Within DFT (LDA), In incorporated on the Ga sublattice (InGa) (site 3 of 3) in intermetallic Y2CoGa8 in P4/mmm, #123 (In doping level: 6.25%) is found to have a lattice constant a of 4.161 Å, a lattice constant c of 10.85 Å, a mean dopant-site bond length (CN = 12) of 2.979 Å and a relative change in mean atomic volume of 1.721 %.
Within DFT-r2SCAN, Sc incorporated on the Hf sublattice (ScHf) in orthorhombic SrHfO3 in Pnma, #62 (1 out of 8) is found to have a lattice constant a of 5.798 Å, a unit cell dimension b of 8.168 Å, a lattice constant c of 5.770 Å, a mean dopant-site bond length (CN = 6) of 2.099 Å and a relative change in mean atomic volume of 0.078 %.
Within DFT-PBEsol, CSi3 in Pm, #6 is found to have a lattice constant a of 6.114 Å, a unit cell dimension b of 3.315 Å and a lattice constant c of 8.683 Å.
Within DFT-r2SCAN, calcium lead oxide (Ca2PbO4) in Pbam, #55 is found to have a lattice constant a of 5.853 Å, a unit cell dimension b of 9.790 Å and a lattice constant c of 3.398 Å. Measurements on it find a = 5.836, b = 9.745, c = 3.381 Å (on the paper's own axes).
Within DFT-PBEsol, Co substituting for Si in SiSn in R-3m (1 in 14) is found to have a lattice constant a of 4.234 Å, a lattice constant c of 20.54 Å, a mean dopant-site bond length (CN = 4) of 2.370 Å and a relative change in mean atomic volume of -1.062 %.
C substituting for N (site 1 of 2) in HfZr2N3 in Immm (6.67% C) was studied in DFT-r2SCAN, where its lattice constant a equals 3.229 Å, its unit cell dimension b equals 4.566 Å, its lattice constant c equals 9.724 Å, its mean dopant-site bond length (CN = 6) equals 2.262 Å and its relative change in mean atomic volume equals 0.592 %.
Within DFT-PBEsol, K5Sr2As3 in I4/mmm is found to have a lattice constant a of 5.369 Å, a lattice constant c of 24.09 Å, a calculated density of 2.848 g cm⁻³, an avg. NN distance r_NN of 3.329 Å and a shortest interatomic distance d_min of 3.130 Å.
Si substituting for Ga (site 5 of 5) in Ga5As4Sb in Cm (1 in 15) was studied in DFT-PBEsol, where its lattice constant a equals 7.109 Å, its unit cell dimension b equals 4.101 Å, its lattice constant c equals 16.62 Å, its mean dopant-site bond length (CN = 4) equals 2.428 Å and its relative change in mean atomic volume equals 0.418 %.
HfZrCN in P4/mmm, #123 was studied in DFT-PBEsol, where its lattice constant a equals 3.244 Å and its lattice constant c equals 4.578 Å.
Within DFT-r2SCAN, Mn incorporated on the Ga sublattice (MnGa) (site 3 of 5) in ordered In0.375Ga0.625N in P3m1, #156 (1 out of 15) is found to have a lattice constant a of 3.328 Å, a lattice constant c of 21.67 Å, a mean dopant-site bond length (CN = 4) of 2.005 Å and a relative change in mean atomic volume of 0.197 %.
Within DFT-PBEsol, N incorporated on the O sublattice (NO) (4-fold site) in ordered Hg0.5Zn0.5O in P3m1, #156 (1 out of 18) is found to have a lattice constant a of 3.320 Å, a lattice constant c of 5.919 Å, a mean dopant-site bond length (CN = 4) of 1.999 Å and a relative change in mean atomic volume of -0.299 %.
Within DFT-PBEsol, ordered Si0.125Ge0.875 in P3m1, #156 is found to have a lattice constant a of 3.990 Å and a lattice constant c of 13.08 Å.
Te incorporated on the Sb sublattice (TeSb) in Al4P2AsSb in R3m, #160 (1 out of 4) was studied in DFT-r2SCAN, where its lattice constant a equals 4.022 Å, its lattice constant c equals 39.51 Å, its mean dopant-site bond length (CN = 4) equals 2.682 Å and its relative change in mean atomic volume equals -0.486 %.
Au incorporated on the Ni sublattice (AuNi) in intermetallic CoNi2Al3 in P-3m1, #164 (Au doping level: 16.7%) was studied in DFT-PBEsol, where its lattice constant a equals 4.080 Å, its lattice constant c equals 5.013 Å, its mean dopant-site bond length (CN = 8) equals 2.607 Å and its relative change in mean atomic volume equals 3.899 %.
Within DFT-r2SCAN, Cd incorporated on the In sublattice (CdIn) in a sheet of indium selenide (InSe) (1 out of 16) is found to have a lattice constant a of 4.082 Å, a unit cell dimension b of 11.06 Å, a vertical distance between the top and bottom atoms of 3.416 Å, a mean dopant-site bond length (CN = 4) of 2.726 Å and a change in the in-plane area per atom of -0.016 %.
Within DFT (LDA), TaNSe in P21/c is found to have a lattice constant a of 5.319 Å, a unit cell dimension b of 5.724 Å, a lattice constant c of 5.611 Å, a calculated density of 10.74 g cm⁻³, an avg. NN distance r_NN of 2.218 Å and a ∠(a, c) of the conventional cell of 97.48 °.
Within DFT (LDA), TiO in P-62m is found to have a lattice constant a of 4.924 Å, a lattice constant c of 2.810 Å, a calculated density of 5.393 g cm⁻³, an avg. NN distance r_NN of 1.985 Å and a shortest interatomic distance d_min of 1.945 Å. When it is measured, a = 4.994, c = 2.877 Å (single crystal, X-ray diffraction). When TiO (fcc, Fm-3m) is measured, the density is 4.95 g/cm³.
CsCl-type FeRh was studied in DFT-PBE, where its lattice constant a equals 3.006 Å, its calculated density equals 9.708 g cm⁻³, its avg. NN distance r_NN equals 2.603 Å and its shortest interatomic distance d_min equals 2.603 Å. Measurements on it find a = 2.987 Å (CsCl, antiferromagnetic phase).
B incorporated on the C sublattice (BC) (next to 3 Nb and 3 Ta) in hafnium tantalum niobium carbide (HfTa2Nb2C5) in Cm, #8 (1 out of 15) was studied in DFT-r2SCAN, where its lattice constant a equals 5.527 Å, its unit cell dimension b equals 3.191 Å, its lattice constant c equals 13.14 Å, its mean dopant-site bond length (CN = 6) equals 2.268 Å and its relative change in mean atomic volume equals 0.542 %.
Within DFT-r2SCAN, MgGeN2 in R3m is found to have a lattice constant a of 3.199 Å, a lattice constant c of 16.15 Å, a calculated density of 4.349 g cm⁻³, an avg. NN distance r_NN of 1.874 Å and a shortest interatomic distance d_min of 1.757 Å. Measurements on MgGeN2 (Pna21) find a density of 4.41 g/cm³ (X-ray density, X-ray powder diffraction).
Within DFT-PBEsol, tantalum vanadium oxide (TaVO5) in P21/m, #11 is found to have a lattice constant a of 3.896 Å, a unit cell dimension b of 3.717 Å, a lattice constant c of 12.38 Å, a calculated density of 5.778 g cm⁻³, an avg. NN distance r_NN of 1.803 Å and a ∠(a, c) of the conventional cell of 90.06 °.
iron platinum silicide (FePtSi2) in P21, #4 was studied in DFT-PBEsol, where its lattice constant a equals 4.570 Å, its unit cell dimension b equals 4.634 Å, its lattice constant c equals 4.655 Å, its calculated density equals 10.35 g cm⁻³, its avg. NN distance r_NN equals 2.400 Å and its ∠(a, c) of the conventional cell equals 91.78 °.
Within DFT-PBEsol, cubic SiAs2 is found to have a lattice constant a of 6.031 Å. When it is measured, a = 6.023 Å (diffraction).
intermetallic LiHg in R-3m, #166 was studied in DFT-PBEsol, where its lattice constant a equals 3.176 Å and its lattice constant c equals 13.21 Å.